Calculated properties

- Ti6Ni7Ga16 (Fm-3m), at 1.5 GPa: DFT (LDA) calculated band gap E$_g$ 0.0 eV
- wurtzite Si$_{0.5}$Ge$_{0.5}$ (P6$_3$mc): PET-OMat-S (machine-learned potential) ΔE (vs. R3m phase) 11.67 meV per atom
- Zr2TiSnS8 (P2/m): LDA (VWN) electronic DOS in a window of about ±0.4 eV centered on the Fermi energy 0.153 states/eV per atom
- tetragonal hafnium oxide (P4$_2$/nmc): DFT (LDA) atomic volume 11 Å³/atom [expt.: HfO2 (P21/c): volume = 11.53 Å³/atom (diffraction)]
- trigonal MoN$_2$Zr (P-3m1): DFT-r2SCAN (remark: doubtful: it includes the strain energy of another functional's geometry) E$_{form}$ -1.0 eV atom⁻¹
- In2GaAl3N3As3 (Cm): DFT-r2SCAN electronic DOS in a window of about ±0.4 eV centered on the Fermi energy 0.088 states/eV per atom
- tetragonal HfO$_6$PbSr$_2$ (P4/m): HSE06@PBE calculated band gap E$_g$ 2.8 eV
- tetragonal GdLiO$_8$S$_2$ (P-4n2): PBE+U magnetic moment 0.6 μB/atom
- orthorhombic F$_4$MgNi (Cmmm): DFT-PBE (remark: doubtful) m$_h$* (harmonic average over directions) 8.001 m_e
- rhombohedral Al$_2$GaInO$_6$ (R3), under biaxial strain of -2% in the (0001) plane: DFT-PBE unit-cell parameter a 4.968 Å, lattice parameter c 13.67 Å, volumetric mass density 5.704 g/cm^3, mean nearest-neighbor separation 1.905 Å, minimum first-shell distance around Al 1.867 Å, longest Al–neighbour distance in the first coordination sphere 1.997 Å
- Ni3AlC (Pm-3m): PET-OMat-S (machine-learned potential) E$_{form}$ -0.2 eV atom⁻¹
- orthorhombic Ge$_2$MoNbSi$_2$ (F222): AM05 electronic DOS in a window of about ±0.2 eV centered on the Fermi energy 0.457 states/eV per atom
- tetragonal RuW (P4/mmm), with the lattice vectors of NbRu: DFT-r2SCAN electronic DOS in a window of about ±0.2 eV centered on the Fermi energy 1.431 states/eV per atom, avg. Fermi velocity v$_F$ 4.027 10⁵ m/s
- gallium nitride: HSE06+D3(BJ) calculated lowest direct band-gap energy E$_{dir}$ 3.243 eV [expt.: band gap = 3.5 eV (wurtzite)]
- BaCaO₆Ti₂ (P4mm, tetragonal), +2% strain applied along the [110] axis: DFT-PBE strain-induced change in total energy 2.436 meV per atom, uniaxial stress σ (positive in tension) 2.974 GPa
- orthorhombic ClCrN$_2$Zr (F222), with the lattice vectors of VZrN$_2$Cl: DFT-PBEsol largest single-site spin moment (m$_{max}$) 2.191 μ_B
- tetragonal AgCu (P4/mmm), uniaxially strained by +1.5% along [001]: MS2 calculated band gap E$_g$ 0.0 eV
- tetragonal HfMg$_2$O$_6$Zr (I4/m): revTPSS (remark: doubtful: it includes the strain energy of another functional's geometry) E$_{form}$ -2.8 eV atom⁻¹
- S$_4$Se$_2$SnTa$_2$, sheet: DFT-PBEsol E$_{form}$ -0.7 eV atom⁻¹
- trigonal PtS$_4$Se$_2$Sn$_2$ (P3m1): PBE+D3(BJ) unit-cell parameter a 3.696 Å, lattice parameter c 16.49 Å, volumetric mass density 6.119 g/cm^3, mean nearest-neighbor separation 2.556 Å, minimum first-shell distance around Sn 2.584 Å, longest Sn–neighbour distance in the first coordination sphere 2.682 Å
- Ba3Ti2SnO9 (Cmmm), +1.12% shear strain between [010] and [100]: PBE+U (remark: doubtful) m$_h$* (harmonic average over directions) 1.167 m_e
- In4Te2SeS, sheet: HSE06@PBE (remark: doubtful) electron affinity 4.1 eV
- orthorhombic ordered Sn$_{0.5}$Ge$_{0.5}$O$_2$ (Pmn2$_1$), uniaxially strained by +1% along [100]: rigid-ion Morse (force field) strain-induced change in total energy 1.158 meV per atom, uniaxial stress σ (positive in tension) 3.480 GPa
- orthorhombic Ga$_2$MoSc (Pmm2), under biaxial strain of +1% in the (001) plane: DFT-PBEsol electronic DOS in a window of about ±0.2 eV centered on the Fermi energy 0.700 states/eV per atom, avg. Fermi velocity v$_F$ 3.141 10⁵ m/s, strain-induced change in total energy 2.133 meV per atom, average of the two in-plane principal stresses (tension taken as positive) 2.172 GPa
- rhombohedral BiLi$_2$O$_6$V (R3): mBJ calculated lowest direct band-gap energy E$_{dir}$ 2.115 eV
- monoclinic O$_5$TaV (Pm), at p = 6 GPa: GW (G0W0@PBE) calculated band gap E$_g$ 2.1 eV
- Co4GeSi3 (R3), -1% uniaxial strain along [1-100]: DFT-PBE average Poisson strain 0.285 %
- cubic titanium orthosilicate (F-43m): BLYP atomic volume 21 Å³/atom
- tetragonal lanthanum tantalate (P-4m2): MACE-MPA-0+D3(BJ) (machine-learned potential) E$_{form}$ -3.2 eV atom⁻¹
- trigonal ordered Cd$_{0.25}$Zn$_{0.75}$S (P3m1): WC calculated band gap E$_g$ 1.4 eV [expt.: Cd0.25Zn0.75S (alloy, P63mc): band gap = 3.2 eV (film, optical absorption)]
- orthorhombic cadmium germanium arsenide (Aem2), under biaxial strain of +0.8% in the (100) plane: DFT-PBEsol atomic volume 25 Å³/atom
- Li2TaNbO6 (R-3), +2.4% biaxial strain in the (0001) plane, other dimensions held: DFT-PBEsol m$_e$* 0.58 m_e